DFT results

Pd2S3Cl (space group C2/m, no. 12) was studied in r²SCAN+rVV10, where its calculated band gap E_g equals 0.51 eV. Within r²SCAN+U, Ca2NiTeO6 (space group P21/c) is found to have a ΔE_f of -2.24 eV/atom. Within r²SCAN+U, MnPdF4 (space group P2) is found to have a calculated band gap E_g of 1.23 eV. Sr2VMoO6 (space group I4/m) was studied in r²SCAN+U, where its ΔE_f equals -2.80 eV/atom. Cs3NbO6 (space group P1, no. 1) was studied in r2SCAN, where its calculated direct band gap equals 3.53 eV. Co4Ti3Ge2Si (space group P3m1, no. 156) was studied in r2SCAN, where its net spin moment equals 0.00 μ_B/atom. AlPtHf (space group P63/mmc, no. 194) was studied in r2SCAN, where its maximum on-site magnetic moment equals 0.21 Bohr magnetons, its J_s equals 0.08 T, its absolute spin polarisation at the Fermi level equals 16 % and its energy advantage of parallel spin alignment over the best alternative arrangement equals 4.1 meV per magnetic atom. Cu3InSnSe5 (space group P1) was studied in r²SCAN+rVV10, where its volume equals 23.5 A^3/atom. Within PBE, SmIr4B4 (space group P42/n) is found to have a ΔE_f of -0.56 eV/atom. Be2MgH6 (space group Ibam, no. 72) (compare: mixture) was studied in PBE, where its PBE-optimized volume equals 9.79 A^3/atom and its PBE formation energy equals -0.082 eV/atom. Experimentally, Ga2Nb3 (P4/mbm) has a volume of 16.77 Å³/atom (diffraction). Within PBE, Ga2Nb3 (space group P4/mbm, no. 127) is found to have a volume of 17.0 A^3/atom. Eu2HF3 (space group Pn-3m, no. 224) was studied in r2SCAN, where its net spin moment equals 2.33 μ_B/atom. Fe4KCsO7 (space group P63mc, no. 186) was studied in HSE06, where its maximum on-site magnetic moment equals 3.69 Bohr magnetons and its J_s equals 0.00 T. Ge9As2Te9 (space group R3m) was studied in r²SCAN+rVV10, where its ρ_calc equals 5.88 g/cm^3, its energy relative to competing phases equals 16 meV per atom, its atomisation energy per atom equals 3.31 eV/atom and its N(E_F) equals 0.05 per eV per atom. NpOs2Al (space group Fm-3m) was studied in r2SCAN, where its calculated band gap E_g equals 0.00 eV. In experiments on SrTa2O6 (phase not stated), the band gap is 4.4 eV (powder). Within HSE06, strontium metatantalate (space group P-31m, no. 162) is found to have a calculated band gap E_g of 6.10 eV. MoNi3Sr3Na9F24 (space group P1, no. 1) (element: Na) was studied in r2SCAN, where its calculated band gap after complete Na removal equals 2.11 eV. Within r2SCAN, Bi2GeO5 (space group Cmc21, no. 36) is found to have a ρ_calc of 8.09 g/cm^3, an energy relative to competing phases of 8 meV per atom and an atomisation energy per atom of 4.36 eV/atom. YLaGeI2 (space group R3m, no. 160) was studied in BEEF-vdW, where its ρ_calc equals 4.93 g/cm^3. MnKF6 (space group C2/m, no. 12) was studied in r²SCAN+U fit to orders, where its magnon bandwidth W from a fit to the energies of magnetic configurations equals 22 meV, its paramagnetic Curie temperature θ_p by total-energy mapping of magnetic orders equals 43 K and its spin-wave stiffness D from energy mapping equals 34 meV Å². Within r²SCAN+U+rVV10, V2F7 (space group P21/c, no. 14) is found to have a ρ_calc of 3.33 g/cm^3. Ni5V4Sb5 (space group I-4, no. 82) was studied in r²SCAN+rVV10 (remark: the magnetic order is undecided), where its maximum on-site magnetic moment equals 1.60 Bohr magnetons, its J_s equals 0.00 T, its absolute spin polarisation at the Fermi level equals 0.0 % and its energy advantage of parallel spin alignment over the best alternative arrangement equals -3 meV per magnetic atom. Within r²SCAN+rVV10, Fr2KYCl6 (space group I4/m) is found to have a ΔE_f of -2.53 eV/atom. Within rev-vdW-DF2, thallium hydroxide (space group P-3m1, no. 164) is found to have a calculated smallest direct bandgap minus fundamental bandgap of an isolated layer of 0.85 eV, an IP of the freestanding monolayer of 4.83 eV, a vacuum-level shift from one side of a freestanding layer to the other of 0.75 eV, a calculated bulk-to-monolayer band-gap widening of 0.67 eV and a net sheet magnetisation of a free-standing layer of 0 μB per nm². PtMg2O4 (space group Cmmm, no. 65) was studied in HSE06, where its calculated band gap E_g equals 3.70 eV. Within HSE06, AgIr(SO4)2 (space group C2/m) is found to have a calculated direct band gap of 3.64 eV. UCo2Si2 (space group I4/mmm) was studied in r2SCAN, where its ΔE_f equals -0.62 eV/atom. Measurements on AgBiS2 (matildite, P-3m1) find a density of 7.07 g/cm³. silver bismuth sulphide (space group R-3m, no. 166) was studied in r²SCAN+rVV10, where its ρ_calc equals 7.23 g/cm^3, its energy relative to competing phases equals -3 meV per atom and its atomisation energy per atom equals 3.30 eV/atom. Within r2SCAN, Ca2Be2AsP3 (space group Pm) is found to have a ΔE_f of -0.84 eV/atom. Within r²SCAN+U+rVV10, Rb2WI2Br4 (space group I4/mmm) is found to have a ΔE_f of -1.15 eV/atom. Within HSE06, PtRb2As2 (space group Cmcm, no. 63) is found to have a calculated direct band gap of 1.29 eV. trisodium hexafluorochromate (space group Fm-3m, no. 225) was studied in r²SCAN+U, where its ρ_calc equals 2.98 g/cm^3.